Calculated properties

Within PBE, NaCl-type SmO (at 6 GPa) (remark: without LO-TO splitting) is found to have a highest phonon wavenumber at q = 0 (without LO–TO splitting) of 307 cm⁻¹.
Li9Sn4 (No. 194) was studied in MACE-MPA-0 (machine-learned potential), where its bulk modulus B0 equals 27 GPa.
Sr2RuMnO6 (No. 87) was studied in r2SCAN, where its magnetic moment per atom equals 0.10 Bohr magnetons per atom.
Within Tersoff (force field), Ge3Si (P3m1) (-2.4% uniaxial strain along [1-100]) is found to have a ΔE vs. the undeformed cell of 5.773 meV/atom and a longitudinal stress in uniaxial tension (+) or compression (−) of -3.497 GPa.
Within PBEsol, ZrMoSe5 (No. 107) is found to have a volumetric mass density of 3.442 g/cc, an avg. NN distance rNN of 2.398 angstrom, an a-axis lattice constant of 6.736 angstrom, a lattice constant c of 12.38 angstrom and a mean bond length between the Se site and its 2 nearest neighbours of 2.466 angstrom.
Within PET-OMat-S (machine-learned potential), Sc5Y2N7 (R-3m) is found to have a lowest zone-center optical phonon frequency (negative if imaginary) of 82.20 cm⁻¹.
stannite Cu2HgGeS4 (I-42m) (+0.75% uniaxial strain along [110]) was studied in SevenNet-0+D3(BJ) (machine-learned potential), where its volume per atom equals 19.7 Å3/atom. When unstrained Cu2HgGeS4 (I-42m) is measured, the volume is 19.84 Å³/atom (diffraction).
BaTiO3 (Amm2) (+3% uniaxial strain along [100]) was studied in GW (G0W0@PBE), where its calculated minimum vertical band gap equals 4.051 eV. Experiment gives unstrained BaTiO3 (P4mm) a smallest direct gap of 3.05 eV (298 K, optical absorption).
Al4Se3S (No. 156) (in the Ga4Se3S lattice) was studied in PBE+D3(BJ), where its lowest zone-center optical phonon frequency (negative if imaginary) equals 25.79 cm⁻¹.
beta-magnesium arsenide was studied in PBE, where its calculated E_gap equals 0.86 eV. In experiments on Mg3As2 (cubic, Ia-3), the band gap is 2.6 eV.
Within PBE, TiPtSi2 (No. 123) is found to have a density of states within about 0.2 eV of the Fermi energy of 0.595 states/eV per atom and an average Fermi velocity of 4.300 10⁵ m/s.
Ca3In (No. 225) was studied in PBEsol, where its volume per atom equals 31.2 Å3/atom.
Within PBE, Co2RuO4 (No. 74) (+2% uniaxial deformation along [010]) is found to have a density of states within about 0.4 eV of the Fermi energy of 0.552 states/eV per atom, a spin polarization near EF of -12.93 %, a largest atomic spin magnetic moment of 2.149 μ_B, a ΔE vs. the undeformed cell of 2.515 meV/atom and a longitudinal stress in uniaxial tension (+) or compression (−) of 4.010 GPa.
HfSn2GeO8 (Cmm2) (-1.5% uniaxial strain along [100]) was studied in LDA, where its a-axis lattice constant equals 6.479 angstrom, its b lattice parameter equals 6.601 angstrom, its lattice constant c equals 6.275 angstrom, its volumetric mass density equals 7.629 g/cc, its avg. NN distance rNN equals 1.946 angstrom and its shortest Ge–X distance (X in the first shell) equals 1.873 angstrom.
HfZr2TaO8 (No. 115) was studied in LAK, where its calculated E_gap equals 0.00 eV.
Sn2Ge2SSe3 (No. 166) (+2.4% (0001) biaxial strain) was studied in LDA, where its ΔE vs. the undeformed cell equals 7.344 meV/atom and its mean biaxial stress (tension positive) equals 2.196 GPa.